First-principles data

With MACE-MPA-0 (machine-learned potential), we obtain for RuBC in P2_1/m ((2,2) superlattice) a mean atomic volume of 8.7 A^3/atom.
Calculations on Hf2Zr2C2SeS in P3m1 ((2,2) superlattice) with GGA-PBEsol yield a mean atomic volume of 15.2 A^3/atom.
Calculations on Li2ReS3 in R-3c with PET-OMat-S (machine-learned potential) yield a mean atomic volume of 14.9 A^3/atom.
With LAK, we obtain for AlGaN2 in P-4m2 ((3,3) superlattice) a mean atomic volume of 11.1 A^3/atom.
Calculations on Y5C in R-3m with r²SCAN yield a mean atomic volume of 28.3 A^3/atom.
Calculations on BaN2 in C2/c with GGA-PBEsol yield a mean atomic volume of 17.7 A^3/atom. When it is measured, the volume is 18.37 Å³/atom (295 K, diffraction).
With r²SCAN, we obtain for SnAu in P6/mmm ((4,4) superlattice) a mean atomic volume of 23.1 A^3/atom. Measurements on SnAu (P63/mmc) find a volume of 22.35 Å³/atom (diffraction).
Calculations on PbMgSnTe3 in P3m1 with GGA-PBEsol yield a mean atomic volume of 30.2 A^3/atom.